First-principles data

At the r2SCAN+D3(BJ)-ATM level, tetragonal lithium aluminum diselenide in I4̄2d, No. 122 (remark: without LO-TO splitting) shows a highest zone-center phonon frequency of 389 cm-1.

According to DFT-PBEsol, K2In2As2O in C2/m has a bulk modulus of 29 GPa.

At the DFT-r2SCAN level, orthorhombic Ga₂AlPAs₂ in Imm2, No. 44 shows a calculated band gap of 1.62 eV.

According to HISS, Mg2V3O8 in P63mc (remark: doubtful: the cells may differ in a second way, such as a distortion that only some of them made, so their differences needn't come from the stated change) has a volume of 10.4 Å³/atom.

At the DFT-HSE06 level, tetragonal ordered Mg₀.₈Zn₀.₂O in I4/m, No. 87 (+1.5% (100) biaxial strain) shows a calculated band gap of 5.06 eV.

At the DFT (LDA) level, tetragonal Fe₃CoMn₂ in P4/mmm, No. 123 (at 10 GPa) shows a net magnetic moment of 0.00 μB/atom.

According to r2SCAN+rVV10, rhombohedral YCd₂PO₆ in R3̄, No. 148 has a hole mass (harmonic mean over directions) of 3.230 m_e.

At the r2SCAN+D3(BJ)-ATM level, hexagonal WTi₃C₄ in P6̄m2, No. 187 shows a formation energy of -0.24 eV/atom.

At the HSEsol+SOC level, monoclinic Ag₂HgSiOTe₃ in Cm, No. 8 (remark: without LO-TO splitting) shows a highest zone-center phonon frequency of 1007 cm-1.

According to HSEsol+SOC, orthorhombic NbMoRuPt in Ama2, No. 40 has a calculated band gap of 0.00 eV.

According to PET-MAD-S 1.6 (machine-learned potential), orthorhombic ordered SnS₁.₅Se₀.₅ in Ima2, No. 46 (-3% (001) biaxial strain) has a volume of 23.4 Å³/atom.

According to HISS, rhombohedral Ca₂CoPt₃ in R3̄m, No. 166 (remark: not the ground state; without LO-TO splitting) has a highest zone-center phonon frequency of 255 cm-1.

According to HISS+SOC, orthorhombic Ta₂NbCN₂ in Ama2, No. 40 has a density of states within about 0.4 eV of the Fermi level of 0.168 states/eV per atom.

At the DFT-HSE06 level, monoclinic CaSe₂ in C2/c, No. 15 shows a volume of 26.1 Å³/atom.

According to optB88-vdW, vacancy-ordered double perovskite Cs2ZrBr6 in Fm-3m has a calculated smallest direct gap of 2.716 eV. When Cs2ZrBr6 (Fm-3m) is measured, the optical gap is 3.76 eV (nanostructure, UV-visible absorption onset).

At the MACE-MPA-0+D3(BJ) (machine-learned potential) level, 27R-carborundum (+0.8% (0001) biaxial strain) shows a volume of 10.5 Å³/atom. As measured, unstrained SiC (27-layer polytype, R3m) has a volume of 10.34 Å³/atom (diffraction).